DFT results

monoclinic Sc2Zn2O5 (space group P21/c, no. 14) was studied in r2SCAN, where its cell volume per atom equals 11.8 Å3/atom.
triclinic FeBi2O5 (space group P1, no. 1) was studied in r2SCAN+U+rVV10, where its cell volume per atom equals 13.4 Å3/atom.
Within r2SCAN+rVV10, hexagonal SnSc2Se5 (space group P-6m2, no. 187) is found to have a cell volume per atom of 25.2 Å3/atom.
CrNbO5 (space group P21/c) was studied in r2SCAN+U+rVV10, where its cell volume per atom equals 12.8 Å3/atom.
orthorhombic Sn2MoNb (space group Pmma, no. 51) was studied in r2SCAN, where its cell volume per atom equals 25.5 Å3/atom.
triclinic GeTa2Te6 (space group P-1, no. 2) was studied in r2SCAN+rVV10, where its cell volume per atom equals 28.6 Å3/atom.
Within r2SCAN, rhombohedral Al4GeC2 (space group R-3m, no. 166) is found to have a cell volume per atom of 15.3 Å3/atom.
tetragonal Fe3O4 (space group P41, no. 76) was studied in r2SCAN+U, where its cell volume per atom equals 10.7 Å3/atom. Measurements on Fe3O4 (Fd-3m) find a volume of 10.57 Å³/atom (293 K, diffraction).
tetragonal ZnSiP2 (space group P-4m2, no. 115) (no spin) was studied in r2SCAN+rVV10, where its cell volume per atom equals 18.7 Å3/atom.
monoclinic SrGePN3 (space group P21/c, no. 14) was studied in r2SCAN, where its cell volume per atom equals 14.0 Å3/atom.
monoclinic RhPt3O5 (space group P2/m, no. 10) was studied in r2SCAN, where its cell volume per atom equals 11.9 Å3/atom.
orthorhombic CrMoC (space group Pna21, no. 33) was studied in r2SCAN, where its cell volume per atom equals 11.5 Å3/atom.